DFT results

hexagonal SnSe (space group P6₃/mmc) was studied in HSE06 hybrid DFT (remark: doubtful: it includes the strain energy of another functional's geometry), where its ΔE relative to I4/mmm equals 50.82 meV atom⁻¹. Within r2SCAN meta-GGA, tetragonal Sn₅GaMg₄ (space group P4/mmm) is found to have a V/N of 23 Å³/atom. tetragonal Ir₂PdTa₃ (space group P4/mmm) was studied in rVV10 (remark: doubtful: it includes the strain energy of another functional's geometry), where its formation enthalpy equals -0.4 eV/atom. U2Hf (space group P6/mmm) was studied in PET-OMat-S (machine-learned potential), where its G_H equals 78.17 GPa, its Young's modulus (Voigt–Reuss–Hill average) equals 184.8 GPa, its elastic stiffness constant C11 equals 200.3 GPa, its elastic stiffness constant C12 equals 81.52 GPa, its elastic stiffness constant C13 equals 27.37 GPa and its elastic stiffness constant C33 equals 202.6 GPa. monoclinic Ni₃Pt₄Co₃Mn₂ (space group P2/m) was studied in MACE-MPA-0 (machine-learned potential), where its G_H equals 92.74 GPa, its Young's modulus (Voigt–Reuss–Hill average) equals 240.5 GPa, its Poisson's ratio (Voigt–Reuss–Hill average) equals 0.297, its longitudinal wave speed c_L in a polycrystal equals 4.949 km s⁻¹, its transverse acoustic velocity v_T in polycrystalline form equals 2.660 km s⁻¹ and its Debye characteristic temperature from elastic data equals 374.9 K. Within r²SCAN+D3(BJ), VHf2SSe5 (space group Cm) is found to have a V/N of 23 Å³/atom. Within r2SCAN meta-GGA, rhombohedral CuLaO₃ is found to have a V/N of 11 Å³/atom. As measured, it has a volume of 11.54 Å³/atom (diffraction). Within DFT-LDA, CaYPd4Si2P2 (space group P4mm) is found to have a N(E) within ~0.2 eV of E_F of 0.389 states/eV per atom. Within DFT (PBEsol), rhombohedral Ag₃KRb₂Sb₂ (space group R3̄m) (under biaxial strain of +2% in the (101̄0) plane) (remark: doubtful) is found to have a hole effective mass m_h* harmonically averaged over directions of 0.675 m_0. RbKAg2Cl6 (space group P-1) (at 4 GPa) was studied in r2SCAN meta-GGA, where its reflectance R at λ = 589 nm equals 9.794 %, its RI at 589 nm equals 1.160, its k (589 nm) equals 0.692, its RI at 193 nm equals 2.059 and its k (193 nm) equals 0.240. Pb2SnZr3O9 (space group Cmmm) was studied in DFT (PBEsol), where its median optical transition energy E_med equals 5.519 eV. AgNCO (space group Cmcm) (at 8 GPa) was studied in HSE06+D3, where its calculated minimum direct energy gap equals 3.162 eV. rhombohedral GaZr₂B (space group R3̄m) was studied in DFT (PBEsol), where its N(E) within ~0.2 eV of E_F equals 0.464 states/eV per atom and its mean Fermi velocity ⟨v_F⟩ equals 4.591 10⁵ m/s. Within DFT (PBEsol), orthorhombic Al₆Fe₅ (space group Immm) (+1% biaxial strain in (010), no Poisson relaxation) is found to have a mean nearest-neighbour (NN) spacing of 2.450 Å, a smallest first-neighbour distance of aluminum of 2.440 Å and a maximum first-shell bond length around aluminum of 3.159 Å. monoclinic TiMg₈Si₃S₁₆ (space group Pm) was studied in SOGGA (remark: doubtful: it includes the strain energy of another functional's geometry), where its formation enthalpy equals -1.2 eV/atom. Cr3Si-type NiV₃ (uniaxially strained by -1% along [111]) was studied in DFT (PBEsol), where its N(E) within ~0.2 eV of E_F equals 1.468 states/eV per atom, its strain energy E_s equals 0.886 meV atom⁻¹ and its tension-positive uniaxial stress equals -2.228 GPa. tetragonal In₅Ni₄Fe (space group P4/mmm) was studied in r2SCAN meta-GGA, where its N(E) within ~0.2 eV of E_F equals 0.499 states/eV per atom and its maximum local spin moment equals 2.724 Bohr magnetons. Within BLYP, monoclinic Ag₄Pd₂Ti (space group C2/m) (uniaxially strained by +1% along [010]) is found to have a N(E) within ~0.2 eV of E_F of 0.472 states/eV per atom. Within MACE-MPA-0 (machine-learned potential), tetragonal Bi₂Sr₄S (space group I4/mmm) is found to have a bulk modulus K of 26 GPa. Within vdW-DF, cubic CH₄ (space group I4̄3m) (under 1.5 GPa) is found to have a V/N of 8 Å³/atom. Cu2MnHfS4 (space group I-42m) (+2% biaxial strain in the (010) plane) was studied in DFT (PBEsol), where its calculated electronic band gap equals 1.0 eV. Within PET-MAD-S 1.6 (machine-learned potential), monoclinic La₂NSF (space group C2/m) is found to have a G_H of 24.48 GPa, a Young's modulus (Voigt–Reuss–Hill average) of 64.18 GPa, a Poisson's ratio (Voigt–Reuss–Hill average) of 0.311, a longitudinal wave speed c_L in a polycrystal of 4.108 km s⁻¹, a transverse acoustic velocity v_T in polycrystalline form of 2.153 km s⁻¹ and a Debye characteristic temperature from elastic data of 257.6 K. Within DFT (PBEsol), AlB2-type CrB₂ is found to have a net magnetization of 0.0 μ_B/atom. ZnAuSb (space group P63mc) (+3% biaxial strain in the (0001) plane) was studied in PET-OMat-S (machine-learned potential), where its V/N equals 23 Å³/atom. Within MGGAC, tetragonal GaInCu₄Fe₂ (space group P4/mmm) (cell parameters taken from Fe₂Rh₄InGa) is found to have a N(E) within ~0.2 eV of E_F of 0.663 states/eV per atom, a spin polarization near E_F of -61.91 % and a maximum local spin moment of 3.146 Bohr magnetons. monoclinic W₂NbS₃Te₂Se (space group Cm) was studied in rVV10, where its V/N equals 22 Å³/atom. monoclinic BiAlO₃ (space group C2/m) was studied in AM05, where its m_e* equals 0.75 m_0. tetragonal LaSrN (space group P4/nmm) was studied in SevenNet-0 (machine-learned potential) (remark: doubtful: it relaxed to a cell whose proportions differ from the given one's by over 8%), where its V/N equals 33 Å³/atom. ScOCl (space group Pmmn) was studied in HSE12, where its calculated minimum direct energy gap equals 6.485 eV and its hole effective mass m_h* harmonically averaged over directions equals 0.883 m_0. Zn6SSe2Te3 (space group Pm) (+3% biaxial strain in the (001) plane) was studied in Stillinger-Weber (force field), where its V/N equals 26 Å³/atom. Within EV93, hexagonal VLa₃Sb₅ (space group P6₃/mcm) is found to have a net magnetization of 0.2 μ_B/atom. YMnFeSi2 (space group F222) (F222 order) was studied in r2SCAN meta-GGA, where its net magnetization equals 0.6 μ_B/atom.